Simulation summary

stannite-type copper cadmium tin selenide
functional: revPBE
mean atomic volume: 26.1 Å³ per atom
experiment: volume = 24.26 Å³/atom (diffraction)

NaIn(TeO3)2 (Pbca)
functional: vdW-DF2
mean atomic volume: 16.4 Å³ per atom
experiment: volume = 14.96 Å³/atom (298 K, diffraction)

hexagonal LaBr3 (P63/m)
functional: RPBE
remark: it relaxed far from the starting structure
mean atomic volume: 63.5 Å³ per atom
experiment: volume = 30.98 Å³/atom (diffraction)

B2 CuY
functional: r2SCAN+D3
mean atomic volume: 20.3 Å³ per atom

ZrTe3O8 (Ia-3)
functional: r2SCAN+D3
mean atomic volume: 14.9 Å³ per atom
experiment: volume = 15.06 Å³/atom (293 K, diffraction)

Cs₂MgSe₈Sn₃ (P2₁2₁2₁)
functional: PBE+D3
mean atomic volume: 32.9 Å³ per atom
experiment: volume = 33.29 Å³/atom (293 K, diffraction)

NiAs-type AuSn
functional: vdW-DF-cx
mean atomic volume: 22.8 Å³ per atom
experiment: volume = 22.35 Å³/atom (diffraction)

ThRh3 (Pm-3m)
functional: RPBE
mean atomic volume: 17.9 Å³ per atom
experiment: volume = 17.82 Å³/atom (diffraction)